Computed values

| compound | space group | system | theory | remark | result | expt. |
|---|---|---|---|---|---|---|
| Mg2SSe | R3m | chlorine dopant on a selenium site (ClSe) (site 1 of 2), sublattice concentration 1/8 | r²SCAN | doubtful | substitution energy 1.7 eV | - |
| CuCa2O2Br2 | - | sulfur dopant on a bromine site (SBr) in a sheet, sublattice concentration 1/8 | PBEsol | - | lattice constant a 3.818 Å; height between the outermost atoms 5.987 Å; mean distance from the doped site to its 5 nearest neighbours 2.716 Å; change in area per atom 0.042 % | - |
| GeSi2N4 | P21/m | V substituting for Si (site 1 of 2), 1 in 8 | RPBE | - | net spin moment of the cell 0.999 μB; largest spin moment on one atom 0.908 μB | - |
| TiZrBa2O6 | Pmm2 | neutral titanium vacancy (VTi), vs. pure elements, 40 atoms/cell | MACE-MPA-0+D3(BJ) (machine-learned potential) | - | formation energy 13.8 eV | - |
| In4CuAg | I422 | neutral copper on the indium site (CuIn), supercell of 24 atoms | r²SCAN+D3(BJ) | - | density of states within about 0.4 eV of the Fermi level 0.376 states/eV per atom | - |
| BCT-zinc oxide (100) | - | 8.3-Å-thick slab | PBE0@PBE | - | electron affinity 3.8 eV | ZnO (P63mc): electron affinity = 4.5 eV |
| defect chalcopyrite zinc gallium telluride | I-4 | silicon dopant on a gallium site (SiGa) (site 1 of 2), sublattice concentration 1/10 | PBE | - | calculated widest gap near the Fermi level 0.912 eV; calculated gap between filled and empty levels 0.000 eV | undoped ZnGa2Te4 (defect chalcopyrite, I-4): band gap = 1.35 eV (298 K, structure assignment uncertain) |
| CdTe (cadmium telluride) | - | (110) slab, 4.7-Å-thick slab | LAK | - | ionization energy 5.6 eV | ionisation energy = 5.79 eV (single crystal, (110) face, 1x1 surface) |
| rock-salt lead telluride | - | neutral tellurium on the lead site (TePb), tellurium-rich, 32 atoms/cell | WC | doubtful: it includes the strain energy of another functional's geometry | formation energy 0.9 eV | - |
| AgCu3O2 | R-3m | - | PBE | - | formation energy -0.3 eV/atom | - |
| Zn5Mg2O7 | R3m | neutral lithium at an interstitial site (Li_i), vs. pure elements, 42 atoms/cell | r²SCAN | - | formation energy -0.2 eV | - |
| Ga2Sc2Li | P4/mbm | - | PBE | - | bulk modulus 61 GPa | - |
| Ga2AsN | P-4m2 | - | PET-MAD-S 1.6 (machine-learned potential) | - | shear modulus (Hill average) 55.61 GPa; Young's modulus (Hill average) 142.3 GPa; energy of mixing from GaAs and GaN in the F-43m structure 343.8 meV/atom; Poisson's ratio (Hill average) 0.279; longitudinal speed of sound in a polycrystal 5.622 km/s; transverse speed of sound in a polycrystal 3.112 km/s | - |
| Ga3InSe3S | P3m1 | aluminum dopant on an indium site (AlIn), sublattice concentration 1/4 | PBE+D3(BJ) | - | substitution energy -0.6 eV | - |
| Sn6AuPtGe2 | P1 | - | PBEsol | - | energy of mixing from PtAuSn8 and PtAuGe8 in the C222 structure 9.277 meV/atom | - |
| SnSi2Ge3 | Imm2 | neutral germanium vacancy (VGe) (next to 2 Ge and 2 Si), vs. pure elements, 30 atoms/cell | PBEsol | doubtful: it includes the strain energy of another functional's geometry | formation energy 3.0 eV | - |
| CsCl-type iron monoaluminide (110) | - | 10.2-Å-thick slab | PBE+rVV10L | - | net magnetic moment 0.6 μB/atom | - |
| Ga5InN6 | Pm | neutral indium on the gallium site (InGa) (site 3 of 5), supercell of 24 atoms | HSE06@PBE | - | calculated widest gap near the Fermi level 1.969 eV; calculated gap between filled and empty levels 1.969 eV | - |
| In2AlSbAs2 | P3m1 | neutral Sb vacancy, 24-atom cell, from the pure elements | PBEsol | doubtful | formation energy 1.6 eV | - |
| PtZrSe3Te | P3m1 | - | rev-vdW-DF2 | - | density of states within about 0.4 eV of the Fermi level 0.247 states/eV per atom | - |
| graphite (carbon) | P63/mmc | - | optB88-vdW | - | volume 9 Å³/atom | volume = 8.82 Å³/atom (diffraction) |
| Ga2Al2P3As | Amm2 | neutral As vacancy, 32-atom cell | PBEsol | - | mean outward shift of the defect site's first shell of neighbours -0.293 Å; largest shift of a host atom 0.304 Å | - |
| HfZrTiSiO8 | Imm2 | - | PBE | - | hole mass (harmonic mean over directions) 1.802 m_e | - |
| CdMgSe2 | I-42d | - | PBE0@PBE | - | calculated band gap 3.1 eV | - |